Calculated properties

- CoNi3Sn4 (#146): RPBE (remark: doubtful: it includes the strain energy of another functional's geometry) formation energy 0.04 eV per atom
- InSc3O6 (Pm): PBE volume 12.8 Å³ per atom
- Mn3CoCu2Al6 (#123): LDA (remark: doubtful: it includes the strain energy of another functional's geometry) formation energy -0.28 eV per atom
- PdCo5Al6 (#12): MACE-MPA-0 (machine-learned potential) (remark: without LO-TO splitting) highest zone-center phonon frequency 367 cm⁻¹
- Ta4WVC6 (#156), ε_biax = -2.4% in the (0001) plane: PET-MAD-S 1.6 (machine-learned potential) volume 10.4 Å³ per atom
- TaNbV2O10 (Pm), +2% uniaxial strain along [010], other dimensions held: revPBE mean electron effective mass 2.39 electron masses
- Ge7Sn (P3m1): PBEsol formation energy 0.04 eV per atom
- W2MoO6 (#156): r²SCAN+rVV10 formation energy -2.09 eV per atom
- cuprite (Cu2O), +4.5% biaxial strain parallel to (001), zero out-of-plane strain: PBE theoretical smallest direct gap 0.238 eV [experiment: unstrained Cu2O (Pn-3m): band gap = 2.02 eV]
- Al4PAs3 (#160): LDA formation energy -0.53 eV per atom
- HfZr2GeO8 (#82), ε_biax = +1% in the (001) plane: HSE06@PBE theoretical smallest direct gap 6.228 eV
- NaLi3H4 (#47), ε_biax = +1.5% in the (100) plane: PBE longest distance from Li to its first shell of neighbours 2.214 Å, strain normal to the (100) plane -0.256 %
- Pb6Se5Te (#156): revPBE mean electron effective mass 0.23 electron masses
- LaY3O6 (#146), ε_biax = -1.5% in the (0001) plane: HSE06@PBE theoretical smallest direct gap 6.534 eV
- AlGaO3 (#62): r²SCAN+rVV10 theoretical smallest direct gap 3.629 eV [experiment: AlGaO3 (alloy, R-3c): band gap = 6.45 eV (film, XPS energy-loss onset)]
- Sc2LuAlO6 (#187): HSE06 theoretical smallest direct gap 5.309 eV